First-principles data

orthorhombic Ge1 Pd2 Y1 (Pnma) by r²SCAN -> calculated band-gap energy 0.00 eV
trigonal Cu2 Se3 Si1 (P31) by HSE06 -> calculated band-gap energy 1.26 eV
trigonal Bi1 Si1 Te3 (P-31m) by HSE06 -> calculated band-gap energy 1.18 eV; vs lab value: Bi1 Si1 Te3 (R-3): band gap = 0.25 eV (infrared absorption edge)
triclinic K2 O2 Sn1 (P-1) by HSE06 -> calculated band-gap energy 2.22 eV
BeAl2O4 (Pnma) by DD-RSH-CAM -> calculated band-gap energy 10.40 eV; vs lab value: band gap = 9.0 eV (chrysoberyl, single crystal)
Bi2GeO5 (Cmc21) by DD-r²SCANH with spin-orbit coupling -> calculated band-gap energy 4.14 eV; vs lab value: Bi2GeO5 (orthorhombic, Cmc21): optical gap = 3.35 eV (powder, nanostructure, from absorption edge near 370 nm, nanosheet microflowers, UV-vis diffuse reflectance)
orthorhombic SnTe (tin(II) telluride) (Pnma) by G0W0 with spin-orbit coupling -> calculated band-gap energy 0.52 eV; vs lab value: SnTe (rock salt, Fm-3m): band gap = 0.18 eV
triclinic Cr1 O6 Zn3 (P-1) by HSE06 -> calculated band-gap energy 2.37 eV